First-principles data

At the PBE level, PbCd2P2 (P-4m2) shows an elastic constant C33 of 101.4 GPa and an elastic constant C44 of 6.32 GPa.
At the PBEsol level, NbPS (Immm) (+0.5% uniaxial deformation along [100]) shows a density of states within about 0.2 eV of the Fermi level of 0.593 states/eV per atom, an energy relative to the unstrained cell of 0.141 meV/atom and a uniaxial stress, positive in tension of 0.742 GPa.
At the MACE-MPA-0 (machine-learned potential) level, ordered Sc0.5In0.5N (R-3m) shows a lowest optical phonon at the zone centre (negative if imaginary) of 93.14 cm⁻¹.
At the r2SCAN level, GaBiO3 (R-3c) shows a hole mass (harmonic mean over directions) of 0.991 m_e.
According to PET-OMAD-S (machine-learned potential), SnMgP2C2 (Pmm2) (remark: doubtful: it relaxed to a cell whose proportions differ from the given one's by over 8%) has a formation energy of 0.31 eV per atom.
At the PBE level, Nb2TaC3 (P-3m1) ((0001) plane strained biaxially by -1.6%) shows a density of states within about 0.2 eV of the Fermi level of 0.328 states/eV per atom, an energy relative to the unstrained cell of 11.97 meV/atom and a mean in-plane stress, positive in tension of -10.22 GPa.
According to PET-OMat-S (machine-learned potential), Mg2Pb3Se5 (I4/mmm) has a volume of 26.9 Å³ per atom.
According to PBE0, ordered Hf0.75Ti0.25O2 (P-4m2) (at 8 GPa) has a calculated band gap of 4.57 eV.
According to PBE, emplectite (BiCuS2) has a volume of 22.5 Å³ per atom. When BiCuS2 (Pnma) is measured, the volume is 21.85 Å³/atom (diffraction).
At the rev-vdW-DF2 level, PtTaS2Se2 (C2/m) shows a density of states within about 0.2 eV of the Fermi level of 0.546 states/eV per atom.
According to PBEsol, LaMn2Ge2 (I4/mmm) has a lattice constant a of 3.998 Å, a lattice constant c of 10.92 Å, a density of 7.499 g/cm³ and a mean distance to the nearest neighbour of 2.557 Å. As measured, it has a = 4.198, c = 10.985 Å (ThCr2Si2 type, powder, X-ray diffraction).
At the PBE level, Sn2Cu3Ag3 (Amm2) (+0.5% uniaxial deformation along [010]) shows a volume of 17.2 Å³ per atom.